Calculated properties

Compound  Symmetry  Case  measured  Method  Remark  Result
SnSi5N8  No. 216  -  -  GLLB-SC  doubtful  mh* (harmonic average over directions) 1.025 m₀
Au5Zn3  No. 123  biaxial ε∥ = +1.5%, (001) plane  -  r2SCAN+D4  -  atomic volume 16.1 Å3/atom
MgHg4SeTe4  No. 44  -  -  hybrid DFT (HSE06)  -  calculated VBM–CBM gap 0.40 eV
HfSiO4  I41/amd  +1% biaxial strain in the (001) plane  unstrained HfSiO4 (amorphous): band gap 6.0 eV  rev-vdW-DF2  -  calculated VBM–CBM gap 5.34 eV
Cr3WB4  Pc  -  -  MGGAC  -  near-Fermi-level density of states (DOS, window half-width ≈ 0.4 eV) 0.530 states/eV per atom
ZnIn2SnSb4  No. 25  -  -  PBEsol+D3(BJ)  doubtful: it includes the strain energy of another functional's geometry  configurational energy (I-42m ordering taken as zero) 17.32 meV/atom
Mg4Zn4S7Se  No. 156  biaxial ε∥ = +1.5%, (10-10) plane  -  hybrid DFT (HSE06)  -  atomic volume 22.1 Å3/atom
LiCaLuF6  No. 143  uniaxially strained by +1.6% along [1-100]  -  MACE-MPA-0 (machine-learned potential)  -  atomic volume 11.6 Å3/atom
SnSe  No. 87  biaxial ε∥ = +1.6%, (001) plane  unstrained SnSe (orthorhombic, Pnma): hole mass 0.15 m_e (density-of-states)  DFT (PBEsol)  -  mh* (harmonic average over directions) 0.468 m₀; energy relative to the unstrained structure 1.307 meV/atom; average in-plane stress (tensile positive) 0.424 GPa
C6H4S4  No. 14  at 1.5 gigapascals  C6H4S4 (P21/c) at ambient pressure: volume 13.96 Å³/atom (150 K, diffraction)  HSE06+D3(BJ)  -  atomic volume 12.3 Å3/atom
Sr2CoPO6  Fm-3m  -  -  PBEsol+DMFT  -  largest long-lived d-shell local moment in the paramagnetic state 3.724 Bohr magnetons; maximum instantaneous local moment of a d shell 3.756 Bohr magnetons
La6As2SbBi3  No. 12  biaxial ε∥ = -2%, (010) plane  -  DFT (r2SCAN)  -  cell parameter a 19.60 Å; b-axis lattice constant 4.645 Å; unit-cell edge length c 9.011 Å; theoretical density 7.210 g/cc; mean nearest-neighbour (NN) spacing 3.133 Å; distance from bismuth to the closest atom in its first coordination shell 3.208 Å
C6H8Cl2N2Ni  P2/c  at 6 GPa  -  rVV10  -  calculated minimum direct band gap 0.560 eV
CoNi5  No. 189  -  -  DFT (PBEsol)  -  atomic volume 10.4 Å3/atom
Sr2YInTe4  P2/m  -  -  B1WC  -  calculated VBM–CBM gap 0.58 eV
α-PbO  No. 129  -  -  TASK  -  average electron effective mass 0.36 m₀
PbBi2O6  No. 162  -  -  RPA@r2SCAN  -  heat of formation -0.98 eV atom⁻¹
Mg4Pt3Hg  P4/mmm  -  -  vdW-DF-cx  -  calculated VBM–CBM gap 0.00 eV
PbTaNO2  No. 74  same cell size and shape as BaTaNO2  -  DFT (PBEsol)  doubtful  average electron effective mass 0.40 m₀
InAlCl6  No. 5  uniaxially strained by +1.5% along [100]  -  PET-MAD-S 1.6+D3(BJ) (machine-learned potential)  -  atomic volume 24.5 Å3/atom
LuCuBi2  P4/nmm  -  -  hybrid DFT (HSE06)  without LO-TO splitting  ω_max(Γ) 136 cm⁻¹
TiAgCoCu  No. 47  -  -  DFT (PBEsol)  -  near-Fermi-level density of states (DOS, window half-width ≈ 0.2 eV) 0.969 states/eV per atom; mean Fermi velocity ⟨vF⟩ 2.457 10⁵ m/s
Hf6InGaN  P3m1  -  -  r2SCAN-L  -  atomic volume 18.9 Å3/atom
SrLaZn2Si2  No. 164  -  -  SevenNet-l3i5 (machine-learned potential)  -  heat of formation -0.57 eV atom⁻¹